Computed values

In the lab, CuN3 (I41/a) shows a band gap of 4.17 eV. CuN3 [I41/amd] was studied in HSE, where its calculated minimum direct band gap equals 2.35 eV. Within HSE, Ra₃B₂Se₆ [R3̄c] is found to have a calculated minimum direct band gap of 3.41 eV. Within HSE, Na₂PtBr₄ (sodium platinum bromide) [I4/m] is found to have a calculated minimum direct band gap of 2.99 eV. Within HSE, Ba2HgO3 [Immm] is found to have a calculated minimum direct band gap of 1.15 eV. palladium diphosphide [C2/c] was studied in HSE, where its calculated minimum direct band gap equals 1.39 eV. barium iodide [Fm3̄m] was studied in HSE, where its calculated minimum direct band gap equals 4.48 eV. As measured, AlSnO(BO3) (Pnma) has a band gap of 3.73 eV (powder, UV/Vis diffuse reflectance). Within r²SCAN, AlSnO(BO₃) [Pnma] is found to have a calculated minimum direct band gap of 3.14 eV. Experimentally, Cu2ZnSiTe4 (stannite, I-42m) has a band gap of 1.47 eV (300 K, direct). Experimentally, Cu2ZnSiTe4 (tetragonal) has a density of 5.795 g/cm³ (from X-ray cell). Within HSE, kesterite-type Cu₂ZnSiTe₄ is found to have a calculated minimum direct band gap of 1.55 eV, a volumetric mass density of 5.63 g/cm^3 and a decomposition energy ΔE_d (compound minus competing phases) of -11 meV atom⁻¹. Within HSE, GeSi₂ [Cmc2₁] is found to have a calculated minimum direct band gap of 1.27 eV, a volumetric mass density of 3.41 g/cm^3 and a decomposition energy ΔE_d (compound minus competing phases) of 25 meV atom⁻¹. Experimentally, Ag2S (α, P21/c) has a band gap of 0.9 eV (bulk, approximate value). Experimentally, Ag2S (α, monoclinic, P21/c) has a density of 7.3 g/cm³. Within HSE, silver sulfide [Cmcm] is found to have a calculated minimum direct band gap of 1.89 eV and a volumetric mass density of 6.13 g/cm^3. NaLi(N₃)₂ [P3m1] was studied in r²SCAN, where its calculated minimum direct band gap equals 3.54 eV. Within HSE, PbTiF₆ (lead titanium fluoride) [R3̄m] is found to have a calculated minimum direct band gap of 6.11 eV.